Crystal & Space group & Case & Theory & Remark & Result & experiment \\
\hline
CsMnBi & P4/nmm & - & LAK & - & largest spin moment on one atom 4.374 μB & ordered moment 4.33 μB (powder, for Mn, 8.5 K, neutron diffraction) \\
Bi2Sb2Se3Te3 & Cm & at 3 GPa & vdW-DF-C09 & - & volume 28.8 Å³ per atom & - \\
Sr2MnPtO6 & P4/mmm & - & PET-OMat-S (machine-learned potential) & without LO-TO splitting & highest zone-center phonon frequency 637 cm⁻¹ & - \\
LuSiGeNbO$_{8}$ & I-4m2 & under 2 GPa & GGA-PBE & - & change in volume -1.028 % & - \\
SrFeCO$_{2}$ & P4/mmm & ε_[001] = +0.75%, uniaxial & GGA-PBEsol & - & net magnetic moment 0.34 μB per atom & - \\
InYO$_{3}$ & P3m1 & - & GGA-PBEsol & - & static dielectric constant 23.5 & InYO3 (P63cm): static permittivity 10 (295 K, impedance spectroscopy) \\
ordered Ge$_{0.5}$Si$_{0.5}$O$_{2}$ & P-42$_{1}$m & with the lattice vectors of SnSiO$_{4}$ & r²SCANh & - & computed band gap 2.35 eV & - \\
AuIn$_{4}$ & Ccce & -0.75% (001) biaxial strain & GGA-PBE & - & volume 25.8 Å³ per atom & - \\
Sr2BiNiO5 & Ima2 & - & PBE+U & - & largest spin moment on one atom 1.770 μB & - \\
Ta$_{2}$O$_{5}$ & Pmm2 & +1% (001) biaxial strain & GGA-PBE & - & computed smallest direct gap 2.587 eV & unstrained Ta2O5 (Amm2): band gap 4.0 eV (powder, diffuse reflectance) \\
Bi3SbTe6 & - & sheet & GGA-PBE & - & electron affinity 4.54 eV & - \\
ideal beta-cristobalite GeO$_{2}$ & Fd-3m & - & r²SCAN & - & volume 20.8 Å³ per atom & GeO2 (P42/mnm): volume 9.23 Å³/atom (diffraction) \\
InSbSeTe$_{2}$ & R3m & with the lattice vectors of BiSbSeTe$_{2}$ & LDA & doubtful: the gap is so narrow that the bands may be crossed or inverted & computed band gap 0.07 eV & - \\
SnGe & P63/mmc & - & GGA-PBE & - & transverse speed of sound in a polycrystal 1.569 km/s; elastic Debye temperature 179.6 K & - \\
Hf$_{3}$NbO$_{8}$ & Pm-3m & under 1.5 GPa & LDA (VWN) & - & computed band gap 0.00 eV & - \\
La2YAlO6 & R-3 & - & CHGNet 0.3.0 (machine-learned potential) & - & lowest optical phonon at the zone centre (negative if imaginary) 68.32 cm⁻¹ & - \\